First-principles data

HSE06@PBE run on CsRbCd2F6 (space group Fm-3m), +2% uniaxial deformation along [111] finished: theoretical electronic band gap = 5.08 eV
DFT (PBE) run on ordered In0.5Al0.5Sb (space group R3m), +1.5% biaxial strain parallel to (0001), zero out-of-plane strain finished: theoretical electronic band gap = 0.30 eV
PW91 run on Pb2SnTiO6 (space group P4/mmm) finished: theoretical electronic band gap = 1.86 eV
HSE06@PBE run on HfZr2SnS8 (space group I-4) finished: theoretical electronic band gap = 1.90 eV
DFT (LDA) run on hexagonal Ti3Sn finished: theoretical electronic band gap = 0.00 eV
HSE06@PBE run on antifluorite Li2Te (space group Fm-3m), under 1 GPa pressure finished: theoretical electronic band gap = 3.09 eV
DFT (PBEsol) run on ZrHf2TiSi4 (space group Pmm2), on the lattice of ZrNb2TiSi4 finished: theoretical electronic band gap = 0.00 eV
AM05 run on WMo2 (space group I4/mmm) finished: theoretical electronic band gap = 0.00 eV
DFT (PBEsol) run on RuNb2N3 (space group P-3m1) finished: theoretical electronic band gap = 0.00 eV
HSE06@PBE run on Zn4SiS6 (space group Cc), on the lattice of Cd4SiS6 finished: theoretical electronic band gap = 2.61 eV
HSE06@PBE run on Mg3Al2N4 (space group C2/c), +3% biaxial strain in the (100) plane finished: theoretical electronic band gap = 3.60 eV
GW (G₀W₀@PBE) run on MoSSe (space group P-6m2) (remark: doubtful) finished: theoretical electronic band gap = 1.06 eV [measured: MoSSe (Janus 1H monolayer, P3m1): optical gap = 1.75 eV (monolayer, 77 K, photoluminescence)]
DFT (r2SCAN) run on ScBP2 (space group P-3m1), under 2.5 GPa pressure finished: theoretical electronic band gap = 0.00 eV
DFT (r2SCAN) run on BiCrS2Br2 (space group Pmm2) finished: theoretical electronic band gap = 0.00 eV
DFT (r2SCAN) run on Sn2ZrSiO6 (space group Amm2) finished: theoretical electronic band gap = 2.39 eV
DFT (PBE) run on ZnIn2Te4 (space group I-4), -0.8% biaxial strain in the (001) plane finished: theoretical electronic band gap = 0.82 eV [measured: unstrained ZnIn2Te4 (I-4): band gap = 1.4 eV (indirect, photoconductivity)]